Within r²SCAN, Ir2GaFe3O9 [P63/mcm, No. 193] is found to have an average volume per atom of 10.8 Å^3/atom.
Cu2BaO2 [I41/amd, No. 141] was studied in r²SCANh, where its average volume per atom equals 16.4 Å^3/atom. In experiments on it, the volume is 16.48 Å³/atom (diffraction).
Within r²SCAN, Th2CuAgN2Te2(103) surface [P-4m2, No. 115] (remark: may be polar) is found to have a surface energy γ of 0.80 J m-2.
Within r²SCAN, Be2ZnSi3N6 [C222, No. 21] is found to have a shear elastic modulus of 162 GPa and a Young's modulus (Y) of 393 GPa.